Simulation summary

1. tetragonal Fe$_2$Mn$_2$Ta$_3$As (P4mm): DFT (r2SCAN) enthalpy of formation 0.01 eV/atom
2. tetragonal Al$_5$Mn$_8$Ta$_3$ (P4/mmm): DFT (r2SCAN) maximum local magnetic moment 3.25 Bohr magnetons, net magnetization 1.06 T, magnitude of the spin polarization at the Fermi level 12 %, energy advantage of parallel spin alignment over the best alternative arrangement 13 meV per magnetic atom
3. Li2CaGe (Pmmn): hybrid DFT (HSE06) enthalpy of formation -0.49 eV/atom
4. monoclinic Mn$_2$O$_3$ (manganese(III) oxide) (C2/c): r²SCAN+rVV10 maximum local magnetic moment 3.17 Bohr magnetons, net magnetization 0.00 T, energy advantage of parallel spin alignment over the best alternative arrangement -57 meV per magnetic atom; vs measured: Mn2O3 (Pbca): ordered moment = 4.2 μB (for Mn, 2 K, neutron powder diffraction)
5. U3PN4 (R-3m): DFT (r2SCAN) exothermicity of the reaction with ice 1.22 eV per molecule
6. tetragonal OsTiAs (P4/nmm): r²SCAN+rVV10 cell volume per atom 15.6 Å^3/atom
7. orthorhombic MnLi$_5$N$_4$ (Pmmn): DFT-PBE cell volume per atom 10.0 Å^3/atom
8. orthorhombic CoSbS (cobalt antimony sulfide) (Pbca): DFT (r2SCAN) net spin moment 0.00 Bohr magnetons per atom
9. cubic Al$_2$Fe$_6$C (Fm-3m): DFT (r2SCAN) bulk modulus 158 GPa
10. tetragonal Fe$_5$MgAs$_3$ (P4/nmm): DFT (r2SCAN) (remark: the magnetic order is undecided) maximum local magnetic moment 3.01 Bohr magnetons, net magnetization 0.00 T, magnitude of the spin polarization at the Fermi level 0.0 %, energy advantage of parallel spin alignment over the best alternative arrangement -3 meV per magnetic atom
11. TlCl (P63/mmc): r²SCAN+rVV10 ρ$_{calc}$ 6.25 g/cc, E$_{compound}$ − E$_{competing}$ phases 49 meV atom⁻¹, cohesive energy (E$_{coh}$) 3.00 eV/atom; vs measured: TlCl (Pm-3m): density = 7.02 g/cm³, cohesive energy = 2.6 eV per atom
12. cubic Ba$_2$InNbO$_6$ (barium indium niobate) (Fm-3m): r²SCANh cell volume per atom 14.2 Å^3/atom
13. hexagonal SnMgYb (P-62m): DFT (r2SCAN) bulk modulus 49 GPa
14. orthorhombic In$_2$Au$_7$Y$_3$ (Immm): DFT (r2SCAN) cell volume per atom 20.6 Å^3/atom
15. monoclinic AgSbBr$_4$ (P2/m): r²SCAN+rVV10 cell volume per atom 30.3 Å^3/atom
16. tetragonal RuNiBaAs$_2$ (I-4m2): DFT (r2SCAN) enthalpy of formation -0.74 eV/atom
17. tetragonal Ni$_2$Mg$_7$O$_{10}$ (P4/mmm): DFT (r2SCAN) net spin moment 0.00 Bohr magnetons per atom
18. orthorhombic CrTlCl$_3$ (C222$_1$): r²SCAN+U cell volume per atom 25.4 Å^3/atom
19. Cr5Si3 (I4/mcm): DFT-PBE enthalpy of formation -0.30 eV/atom; vs measured: formation enthalpy = -64 kcal/mol (298 K)
20. tetragonal LiGeBO$_4$ (I-4): hybrid DFT (HSE06) calculated bandgap 6.83 eV
21. rhombohedral TaRbBr$_6$ (R-3): r²SCAN+rVV10 cell volume per atom 31.7 Å^3/atom
22. trigonal Nb$_2$C (diniobium carbide) (P-3m1): DFT-PBE enthalpy of formation -0.50 eV/atom; vs measured: Nb2C (hexagonal): formation enthalpy = -186.2 kJ/mol (298 K)
23. tetragonal InTh (I4$_1$/amd), nonmagnetic calculation: DFT (r2SCAN) ρ$_{calc}$ 9.49 g/cc, cohesive energy (E$_{coh}$) 4.56 eV/atom, DOS at E$_F$ 0.964 per eV per atom
24. NaBa2CuO3 (P4/mmm): DFT (r2SCAN) ρ$_{calc}$ 5.05 g/cc, E$_{compound}$ − E$_{competing}$ phases 28 meV atom⁻¹